Computed values

barium silicide (BaSi2) [#12] by DFT (r2SCAN) => heat of formation -0.36 eV atom⁻¹; vs expt.: BaSi2 (Pnma): formation enthalpy = -36.6 kcal/mol (298 K)
RhAl2 intermetallic [#189], (10-10) face, 12.3 Å film by PET-OMat-S (machine-learned potential) => surface energy 1.53 J/m2
As1 In1 Te1 Zn1 [#160] by DFT (PBEsol) => heat of formation -0.29 eV atom⁻¹
AgSnMnTe3 [P21/m], (001) surface, 9.3 Å film by hybrid DFT (HSE06) => density of states N(E) averaged over approximately E_F ± 0.2 eV 0.173 states/eV per atom, spin polarisation of the electronic states near the Fermi level 97.44 %, maximum spin magnetic moment on a single atom 4.368 μ_B
tungsten vanadium oxide (WVO4) [#113] by DFT (PBEsol) => density of states N(E) averaged over approximately E_F ± 0.4 eV 0.418 states/eV per atom, G_Hill 125.1 GPa, isotropic Young's modulus in the Voigt–Reuss–Hill (VRH) scheme 326.7 GPa, elastic constant C11 379.0 GPa, elastic constant C12 260.0 GPa, elastic constant C13 203.2 GPa
Zr2TiAu intermetallic [#123] by EAM (force field) => elastic constant C44 45.09 GPa, Poisson's ratio (Voigt–Reuss–Hill average) 0.392, polycrystalline P-wave velocity 4.244 km/s, v_t (polycrystal) 1.789 km/s, θ_D from elastic constants 218.6 K
A15 Mo3Ge [#223], W_Mo center, 8.33% W by hybrid DFT (HSE06) => density of states N(E) averaged over approximately E_F ± 0.4 eV 0.399 states/eV per atom
Au3Ag12Cu [P4/mmm], Pd substituting for Ag (site 1 of 5), 1 in 24 by GAM => substitution energy -0.32 eV
Ge3 La2 Rh4 Si1 [#115] by DFT (PBEsol) => density of states N(E) averaged over approximately E_F ± 0.4 eV 0.611 states/eV per atom
CaNiGa6 [P4/mmm], Al substituting for Ga (9-fold site), 1 in 24 by BEEF-vdW (remark: doubtful: it includes the strain energy of another functional's geometry) => substitution energy -0.14 eV
Bi1 In2 Sb3 Te9 [#8], two-dimensional (2D) nanosheet, 2 layers by HSE06+D3 => cleavage energy E_cl 0.25 J/m2
Mg5La6Ag intermetallic [#65], neutral V_La center (14-fold site), 36-atom cell by hybrid DFT (HSE06) => density of states N(E) averaged over approximately E_F ± 0.4 eV 0.861 states/eV per atom
chromium arsenide (Cr2As) [#129] by DFT (PBEsol) (remark: doubtful) => density of states N(E) averaged over approximately E_F ± 0.2 eV 0.697 states/eV per atom, spin polarisation of the electronic states near the Fermi level -38.78 %, maximum spin magnetic moment on a single atom 1.357 μ_B; vs expt.: ordered moment = 1.34 μB (for Cr, the larger of two sites' moments, by neutron diffraction, on single crystals and powders)
magnesium vanadium iodide (Mg2VI6) [#162], neutral Vac_I center, 27-atom cell by r2SCAN+D3(BJ) => total spin moment per cell 10 μ_B, maximum spin magnetic moment on a single atom 3.085 μ_B
HfZrS2Te2, sheet by DFT (r2SCAN) => electron work function 5.04 eV
Ba3Sr2In4 intermetallic [#164], (10-11) face, 4.6 Å film by hybrid DFT (HSE06) (remark: doubtful: it includes the strain energy of another functional's geometry) => surface energy 0.45 J/m2
scandium zinc aluminum germanide (Sc3ZnAl3Ge2) [#157], neutral Sc_i center, 27-atom cell, from the pure elements by DFT (PBEsol) => defect formation energy 3.48 eV
L12 Pt3In by HSE12 => density of states N(E) averaged over approximately E_F ± 0.4 eV 0.534 states/eV per atom
CuAlTe2 [I-42d], Na substituting for Al, 1 in 8 by DFT (r2SCAN) => substitution energy 0.77 eV
S2 Se2 Sn1 Zr1 [#12], two-dimensional (2D) nanosheet, 3 layers by r2SCAN-L => computed E_g 0.27 eV
strontium tantalum titanium oxide (Sr3TaTi2O9) [#164], neutral Ta_Ti center, 45-atom cell by PBEsol+DMFT => maximum long-time d-shell magnetic moment in the paramagnetic phase 0.239 μ_B, instantaneous d-shell moment (maximum over sites) 1.306 μ_B
ordered Hf0.5Zr0.5O2 [#109], neutral V_Hf center, 24-atom cell by EV93 => total spin moment per cell 4 μ_B, maximum spin magnetic moment on a single atom 0.641 μ_B
Y3Ir2Ga9 intermetallic [#12], neutral O_i center, 28-atom cell by HSE12s => density of states N(E) averaged over approximately E_F ± 0.4 eV 0.211 states/eV per atom
lutetium tin oxide (Lu5Sn3O) [#69], neutral V_Lu center (site 1 of 3), 36-atom cell, from the pure elements by SevenNet-l3i5 (machine-learned potential) => defect formation energy 1.32 eV
MnFe8Pt3 intermetallic [#10], Pb_Pt center (next to 11 Fe and 1 Mn), 1 in 6 by DFT (PBEsol) (remark: not the ground state) => density of states N(E) averaged over approximately E_F ± 0.4 eV 1.222 states/eV per atom, spin polarisation of the electronic states near the Fermi level -21.34 %, total spin moment per cell 47.82 μ_B, maximum spin magnetic moment on a single atom 3.063 μ_B
Si7C [I-42m] by r2SCAN+rVV10 => heat of formation 0.08 eV atom⁻¹
gallium aluminum nitride (Ga4Al3N7) [#8] by PET-OMat-S (machine-learned potential) => bulk modulus B 178 GPa
EuZn2Ge2 [I4/mmm] by DFT (r2SCAN) => density of states N(E) averaged over approximately E_F ± 0.4 eV 0.577 states/eV per atom, spin polarisation of the electronic states near the Fermi level 52.49 %, maximum spin magnetic moment on a single atom 6.506 μ_B
Cd2 Hg1 S2 Se1 [#36] by DFT (PBEsol) => computed widest gap in the density of states around E_F 0.360 eV, computed energy separation between the highest filled and lowest empty states 0.360 eV
MoSi2-type Au2Al [#139], (100) face, 6.7 Å film by DFT (LDA) => density of states N(E) averaged over approximately E_F ± 0.2 eV 0.395 states/eV per atom
ZrNi2Ga intermetallic, (110) thin film, about 8 Å thick, with Al for the outermost Ga by hybrid DFT (HSE06) => density of states N(E) averaged over approximately E_F ± 0.2 eV 0.364 states/eV per atom
barium nickel silicide (BaNi2Si), (100) thin film, about 10 Å thick, with Ca for the outermost Ba by HISS+SOC => computed E_g 0.00 eV